Simulation summary

crystal	symmetry	case	experimental value	method	result
C$_{18}$H$_{14}$O$_{2}$Se$_{2}$	P$\bar{1}$, triclinic	+1.5% biaxial (010) strain at constant perpendicular cell length	-	evGW0@r2SCAN	calculated smallest direct gap 2.544 eV
carbon diselenide (CSe$_{2}$)	Pa$\bar{3}$, cubic	-	-	HSE06+D3	calculated band gap 3.5 eV
AlGa2N3	P-3m1	-	AlGa2N3 (alloy, P63mc): band gap 4.09 eV (film, photoluminescence peak)	DFT (LDA)	calculated smallest direct gap 1.935 eV
Zn$_{9}$Ni$_{2}$Au	P4/mmm, tetragonal	-	-	DFT-HSE06	calculated band gap 0.0 eV